formula, space group, case, measured, functional, remark, result
InGa2As3, Imm2, "+1% biaxial strain in the (010) plane, other dimensions held", -, MACE-MPA-0 (machine-learned potential), without LO-TO splitting, top optical phonon 236 cm⁻¹
Ge3Si3N8, C2, -, -, DFT (r2SCAN), -, mean distance from the Ge site to its 4 nearest neighbours 1.844 Å
V2SiN2S2, P-6m2, "-2.4% biaxial strain in the (0001) plane, other dimensions held", -, DFT (PBE), -, "energy relative to the unstrained cell 23.27 meV/atom; mean in-plane stress, positive in tension -13.90 GPa"
rock-salt LaAs, Fm-3m, -, a = 6.13 Å (NaCl type (B1)), DFT (PBE), -, lattice constant a 6.192 Å; density 5.981 g/cm³; mean distance to the nearest neighbour 3.096 Å; shortest distance from La to another atom 3.096 Å
MgS, P63mc, -, MgS (Fm-3m): volume = 17.61 Å³/atom (diffraction), WC, -, volume 23.1 Å³ per atom
AgAuNi2In8, P422, -, -, DFT (PBEsol), -, energy of formation -0.11 eV per atom
Cs3MnBr5, I4/mcm, -, -, DFT (r2SCAN), doubtful, hole mass (harmonic mean over directions) 1.961 m_e
Rb2KAsF6, Fm-3m, +0.75% shear strain between [001] and [110], -, DFT (PBEsol), doubtful, hole mass (harmonic mean over directions) 1.910 m_e
YScInN3, C2/m, C2/m order with 57% unlike pairs, -, DFT (PBEsol), -, energy relative to the C2/m order with 71% unlike pairs -13.31 meV/atom
Cr3Si, Fm-3m, -, Cr3Si (Pm-3n): volume = 11.81 Å³/atom (diffraction), DFT (PBEsol), -, volume 11.3 Å³ per atom
MnNiF4, Cmmm, -, -, LAK, not the ground state, calculated band gap 2.01 eV
MgCd, Pm-3m, -, -, DFT (PBEsol), without LO-TO splitting, top optical phonon 184 cm⁻¹
MgCd2ZnS4, P3m1, -, -, DFT (r2SCAN), -, mean electron mass 0.20 electron masses
NaCuO, I4/mmm, -, -, PBE+D3(BJ), -, calculated band gap 1.34 eV
BiAsN2F2, C2/c, +4.5% shear strain between [001] and [010], -, optB88-vdW, -, calculated band gap 2.09 eV
TiSiO4, Cmmm, -, -, PET-MAD-S 1.6 (machine-learned potential), -, shear modulus (Hill average) 151.6 GPa; Young's modulus (Hill average) 379.7 GPa
Ti3VSi8, C222, -, -, SCAN, doubtful: it includes the strain energy of another functional's geometry, energy of formation -0.50 eV per atom
YInN2, C2/m, -2% uniaxial strain along [100], -, MACE-MPA-0 (machine-learned potential), -, volume 13.8 Å³ per atom
CuSnO2, P4mm, -, -, rev-vdW-DF2, without LO-TO splitting, top optical phonon 537 cm⁻¹
Sn2S3Se, Cm, "+1.5% biaxial strain in the (100) plane, other dimensions held", -, PBE+D3, -, "energy relative to the unstrained cell 4.573 meV/atom; mean in-plane stress, positive in tension 2.011 GPa"
Pd3As, I-4, -1% biaxial strain in the (001) plane, -, PET-MAD-S 1.6 (machine-learned potential), -, "energy relative to the unstrained cell 1.006 meV/atom; mean in-plane stress, positive in tension -1.068 GPa"
TaNb3N4, Cmmm, -, -, PET-OMat-S (machine-learned potential), -, shear modulus (Hill average) 59.50 GPa; Young's modulus (Hill average) 166.6 GPa
WTe2, -, "two-dimensional crystal, +3% biaxial strain in its plane", -, DFT (PBE), -, electron affinity 3.51 eV
GeS, P63/mmc, -, -, PET-MAD-S 1.6 (machine-learned potential), -, energy relative to the rocksalt structure 53.04 meV/atom